First-principles data

[DFT (r2SCAN)] silver indium telluride (AgInTe2) (P-4m2) (remark: doubtful: two programs disagree under PBEsol): κ_lat ⊥ c at 300 K = 2.542 W/m-K, lattice thermal conductivity in the c direction at 300 K = 2.294 W/m-K [experiment: AgInTe2 (I-42d): thermal conductivity = 2.05 W/(m K) (polycrystal, 295 K, laser flash)]
[DFT (r2SCAN)] ZrMoN (P4/nmm), -0.5% uniaxial strain along [110]: EPC constant λ = 0.478, average distance an electron travels between collisions at 300 K = 7.287 nm
[SevenNet-0 (machine-learned potential)] K3O4Cl (I4/mmm): volume = 21.8 Å³/atom
[HSEsol] tin telluride (SnTe) (Cmc21): theoretical band gap = 0.52 eV [experiment: SnTe (NaCl type, Fm-3m): band gap = 0.18 eV (300 K)]
[DFT-PBEsol] TiMo3C2N2 (P-3m1) (remark: doubtful): ρ_ab (phonon-limited, 300 K) = 47.03 uOhm cm, phonon resistivity ρ_ph parallel to c at T = 300 K = 72.73 uOhm cm, EPC constant λ = 0.506, average distance an electron travels between collisions at 300 K = 3.237 nm
[hybrid DFT (HSE06)] CuAu-type InGaP2, -1% uniaxial strain along [001]: theoretical band gap = 1.83 eV [experiment: InGaP2 (phase not stated): band gap = 1.83 eV (p-type layer in tandem cell)]
[hybrid DFT (HSE06)] Zn3AsCl2I (Pm): theoretical band gap = 2.26 eV
[DFT (r2SCAN)] Cs2NaZnF6 (Fm-3m), at 8 GPa: volume = 14.4 Å³/atom
[SOGGA] Ge2MnSe4 (R-3m), at 1 GPa: net spin moment = 0.47 Bohr magnetons per atom
[DFT (r2SCAN)] Mo2CoP (Amm2), on the lattice of Ta2CoP: density of states N(E) averaged over approximately E_F ± 0.2 eV = 0.347 states/eV per atom, Fermi-surface average of v_F = 2.405 10⁵ m/s, Drude ħω_p (rms average over x, y and z) = 1.960 eV, mean ρ_0 × λ over crystal directions = 42.74 10⁻¹⁶ Ω m²
[DFT (r2SCAN)] TiZrBi (I4/mmm): volume = 22.3 Å³/atom
[DFT (r2SCAN)] PbHgZn2S4 (R3m) (remark: without LO-TO splitting): highest-frequency Γ mode without LO–TO splitting = 325 cm-1
[PBEsol+D3(BJ)] Ga2Al2N3Sb (Amm2) (remark: doubtful: it includes the strain energy of another functional's geometry): ΔE_f = -0.35 eV/atom
[DFT-PBEsol] BiTlF6 (R-3), -1.2% biaxial strain in the (10-10) plane: c-axis length = 15.19 Å, D_calc = 5.760 g cm⁻³, ⟨d_NN⟩ = 2.183 Å, shortest Tl nearest-neighbour distance = 2.172 Å, first-shell Tl bond distance (max.) = 2.174 Å, strain component in the direction normal to (10-10) = 0.531 %
[DFT (r2SCAN)] In3Ga3P4Sb2 (P3m1), +4.5% shear strain between [11-20] and [1-100]: ⟨d_NN⟩ = 2.487 Å, shortest Ga nearest-neighbour distance = 2.356 Å, first-shell Ga bond distance (max.) = 2.654 Å
[MACE-MPA-0 (machine-learned potential)] Sc3Os3Ge2Si (P-62m): polycrystalline shear modulus in the Voigt-Reuss-Hill approximation = 87.62 GPa, polycrystalline Young's modulus (Hill) = 225.0 GPa, elastic constant C11 = 321.9 GPa, elastic constant C12 = 123.4 GPa, elastic constant C13 = 133.9 GPa, elastic constant C33 = 189.0 GPa
[HSEsol] Cd3MgSTe3 (R3m): theoretical minimum direct band gap = 1.229 eV
[OFR2] Ti2VCu (P42/mmc): ΔE_f = -0.02 eV/atom
[PET-OMat-S (machine-learned potential)] InCdAs2 (P2/m): lowest q = 0 optical phonon frequency ν_opt (minus sign if imaginary) = 57.74 cm-1
[PET-MAD-S 1.6 (machine-learned potential)] In4NP2As (P3m1), on the lattice of In4NP2Sb: lowest q = 0 optical phonon frequency ν_opt (minus sign if imaginary) = 42.82 cm-1
[vdW-DF-cx] La2Se3 (C2/m) (remark: doubtful: it includes the strain energy of another functional's geometry): ΔE_f = -1.95 eV/atom [experiment: La2Se3 (I-43d): formation enthalpy = -933.5 kJ/mol]
[DFT-PBEsol] RbBa2TaO5 (Immm) (remark: doubtful: two programs disagree under PBEsol): ε(0) = 31.7
[DFT-PBEsol] Sb3AlN3P (P3m1): lowest q = 0 optical phonon frequency ν_opt (minus sign if imaginary) = 49.58 cm-1
[DFT (r2SCAN)] 2-manganese tetraphosphide, +1% biaxial strain in the (010) plane (remark: without LO-TO splitting): highest-frequency Γ mode without LO–TO splitting = 520 cm-1
[r2SCAN+rVV10] ZrFeNiSi2 (I-4m2): volume = 13.4 Å³/atom
[r2SCAN+D3(BJ)] Zr3S5Te (P3m1), +1.5% uniaxial strain along [11-20]: density of states N(E) averaged over approximately E_F ± 0.2 eV = 0.195 states/eV per atom, elastic strain energy = 1.950 meV/atom, tension-positive uniaxial stress = 1.733 GPa
[HSE06+D3(BJ)] CrIrS (Cmcm): volume = 15.3 Å³/atom
[rSCAN] Ba2ZrTiS6 (Fm-3m) (remark: doubtful: it includes the strain energy of another functional's geometry): ΔE_f = -2.01 eV/atom
[hybrid DFT (HSE06)] Al3NPAs (P3m1): ΔE_f = -0.59 eV/atom
[hybrid DFT (HSE06)] PbZnSnS3 (P3m1), on the lattice of PbCdSnS3: theoretical band gap = 0.72 eV
[hybrid DFT (HSE06)] scheelite hafnium germanate, +2.4% biaxial strain in the (001) plane: theoretical band gap = 5.80 eV
[PET-OMat-S (machine-learned potential)] silicon (Si) (C2/m), +1% uniaxial strain along [100]: volume = 21.4 Å³/atom [experiment: unstrained Si (Fd-3m): volume = 20.02 Å³/atom (diffraction)]